Simulation summary

DFT-LDA run on hexagonal TaTe2 in P63/mmc, hexagonal finished: atomic volume = 25.1 Å^3/atom; vs lab value: TaTe2 (C2/m): volume 26.32 Å³/atom (diffraction)
DFT (PBEsol) run on defect chalcopyrite ZnGa2Te4 (remark: without LO-TO splitting) finished: highest optical phonon frequency at Γ = 214 cm-1
HSE06@PBE run on tetragonal LuTaO4 in P-4m2, tetragonal finished: calculated smallest valence-to-conduction band gap at the same k-point = 5.033 eV
PBE+D3(BJ) run on trigonal AuBSe2 in P3m1, trigonal, -4.5% (0001) biaxial strain finished: D(E) averaged from about 0.2 eV below to about 0.2 eV above E_F = 0.205 states/eV per atom, E(ε) − E(0) = 62.14 meV/atom, mean biaxial stress (tension positive) = -13.04 GPa
DFT (PBEsol) run on monoclinic Y2ScInN4 in P2/m, monoclinic finished: formation energy from the elements = -1.40 eV atom⁻¹
DFT-LDA run on W2Mo2SeTe7 in P3m1 finished: electron band mass = 0.55 m₀
mBJ run on rhombohedral ordered In0.5Ga1.5O3 in R-3, rhombohedral finished: calculated electronic band gap = 4.14 eV; vs lab value: In0.5Ga1.5O3 (alloy): band gap 4.55 eV (PLD film)
DFT (PBEsol) run on orthorhombic perovskite ScAlO3, uniaxial strain ∥ [001]: +3% finished: largest Al–ligand distance in the first coordination shell = 1.917 angstrom, average transverse strain = -0.752 %